compound & space group & case & functional & remark & result & lab value \\
\hline
ordered Hg$_{0.75}$Zn$_{0.25}$Se$_{0.5}$Te$_{0.5}$ & Pm & neutral Zn vacancy defect ($\mathrm{Vac_{Zn}}$), 32-atom supercell, referenced to the pure elements & vdW-DF3-opt2 & - & formation energy 1.54 eV & - \\
ordered YSc$_{2.5}$In$_{0.5}$N$_{4}$ & C2/m & neutral Sc vacancy defect ($\mathrm{Vac_{Sc}}$) (site 3 of 3), cell size N$_{atoms}$ = 32 & r²SCAN+D3(BJ)-ATM & doubtful: the moment doesn't fit the electron count, so bands are partly filled on this k-mesh & calculated widest gap near the Fermi level 0.445 eV; calculated gap between filled and empty levels 0.000 eV & - \\
TaZn$_{7}$ & Fm$\bar{3}$m & - & r²SCAN & - & lattice constant a 7.793 Å & - \\
SrAu$_{2}$In & P6$_{3}$/mmc & neutral antisite In on the Au sublattice ($\mathrm{In_{Au}}$), 32-atom supercell, referenced to the pure elements & PET-OMAD-S (machine-learned potential) & - & formation energy 0.44 eV & - \\
Si2Se & - & Bi substituting for Se in a sheet, 1 in 16 & GGA-PBEsol & - & calculated gap between filled and empty levels 0.000 eV & - \\
LaPt5Sb & P-1 & neutral Sb-on-Pt antisite (site 1 of 5), 42-atom cell & r²SCAN & - & density of states within about 0.4 eV of the Fermi level 0.403 states/eV per atom & - \\
(100) ordered Mg$_{0.75}$Zn$_{0.25}$O surface & P4/nmm & 6.0 Å thick & GGA-PBEsol & - & electron affinity 3.33 eV & - \\
(010) double perovskite Sr$_{2}$LuBiO$_{6}$ surface & - & 5.9 Å thick & GGA-PBEsol & - & surface energy 1.13 J/m² & - \\
MnPt$_{3}$O$_{8}$ & R$\bar{3}$m & sheet, 1-layer & optB88-vdW & not the ground state & magnetic moment 0.25 μB per atom & - \\
(11$\bar{2}$0) rhombohedral barium bismuth oxide surface & - & 6.2 Å thick & r²SCAN+rVV10 & - & ionization energy 5.49 eV & - \\
Y$_{2}$PtSi$_{3}$ & P6/mmm & Ge atom occupying a Si lattice site ($\mathrm{Ge_{Si}}$), sublattice concentration 1/12 & r²SCAN & - & lattice constant a 8.119 Å; lattice constant c 4.117 Å; mean distance from the doped site to its 3 nearest neighbours 2.388 Å; change in volume per atom 0.494 % & - \\
ordered Y$_{2}$Si$_{0.5}$Ge$_{0.5}$Te & P2/m & Bi atom occupying a Te lattice site ($\mathrm{Bi_{Te}}$) (site 1 of 2), sublattice concentration 1/8 & r²SCAN+rVV10+SOC & - & density of states within about 0.4 eV of the Fermi level 0.265 states/eV per atom & - \\
(110) BaCu$_{4}$P$_{2}$ surface & C2/m & 3.8 Å thick & LDA & - & calculated band gap 0.00 eV & - \\
(10$\bar{1}$0) Y$_{3}$NiAl$_{3}$Ge$_{2}$ surface & P$\bar{6}$2m & 17.9 Å thick & HSE12s & - & density of states within about 0.2 eV of the Fermi level 0.349 states/eV per atom & - \\
(010) Hf$_{2}$Ti$_{3}$Ge$_{4}$ surface & P2$_{1}$/c & 10.3 Å thick & EV93 & - & work function 3.00 eV & - \\
(11$\bar{2}$0) wurtzite manganese monotelluride surface & - & 8.9 Å thick & GGA-PBEsol & not the ground state & work function 4.62 eV & MnTe (P63mc): work function = 4.2 eV (film, UPS) \\
Si11C & P-4m2 & - & r²SCAN & - & lattice constant a 3.721 Å; lattice constant c 15.87 Å & - \\
(010) Pb$_{5}$CdSe$_{6}$ surface & C2/m & 12.8 Å thick & BLYP & - & ionization energy 4.42 eV & - \\
La5YC3Se3 & Cm & - & r²SCAN & doubtful: the cell and its end members may not have kept one structure & energy of mixing from Y2CSe and La2CSe in the R-3m structure 14.14 meV/atom & - \\
Au$_{3}$CuIn$_{2}$ & P4mm & Pb atom occupying an In lattice site ($\mathrm{Pb_{In}}$) (next to 6 Au and 4 Cu), sublattice concentration 1/8 & LDA & - & density of states within about 0.4 eV of the Fermi level 0.320 states/eV per atom & - \\
(11$\bar{2}$0) barium hydride nitride surface & P$\bar{3}$m1 & 9.6 Å thick & LDA & - & ionization energy 2.24 eV & - \\
K$_{2}$Li$_{3}$AgV$_{2}$O$_{8}$ & P$\bar{4}$ & - & optB88-vdW & - & electron effective mass 1.65 electron masses & - \\
Pb3SnSeTe3 & R3m & Sb substituting for Te (site 1 of 3), 1 in 12 & HSE06 & - & calculated gap between filled and empty levels 0.000 eV & - \\
MnRuRh2Ga2 & Cm & - & GGA-PBEsol & - & formation energy -0.46 eV per atom & - \\
(101) MgZr$_{3}$Co$_{2}$ surface & P4/mmm & 5.9 Å thick & GGA-PBEsol & - & largest spin moment on one atom 0.000 μB & - \\
(11$\bar{2}$0) BeCd$_{4}$SSe$_{4}$ surface & R3m & 6.2 Å thick & HSE06 & - & mean distance to the nearest neighbour 2.443 Å; distance between the film's outermost nuclei 4.708 Å; shortest distance between two atoms 2.156 Å & - \\
NaTlCdTe$_{2}$ & C2/m & In atom occupying a Cd lattice site ($\mathrm{In_{Cd}}$), sublattice concentration 1/6 & MACE-MPA-0 (machine-learned potential) & - & substitution energy 0.15 eV & - \\
In5NAs4 & Imm2 & Fe substituting for In (next to 2 N), 1 in 15 & r²SCAN & - & density of states within about 0.4 eV of the Fermi level 0.094 states/eV per atom; spin polarisation near the Fermi level -40.42 %; net spin moment of the cell 4.951 μB; largest spin moment on one atom 3.625 μB & - \\
Ba$_{2}$OHI & - & (100) film, ~12 Å thick, indexed on the ordered crystal's axes & GGA-PBEsol & - & electron affinity 1.39 eV & - \\
Tl5BiSe4 & C2/m & (110) surface, 8.3 Å film & LAK & - & calculated band gap 1.90 eV & - \\
(001) HgP$_{2}$ surface & P4$_{3}$2$_{1}$2 & 9.8 Å thick & HISS & - & electron affinity 3.19 eV & - \\
RbNbAsO$_{5}$Cl & P4/nmm & - & HSE06 & - & calculated widest gap near the Fermi level 4.809 eV; calculated gap between filled and empty levels 4.809 eV & - \\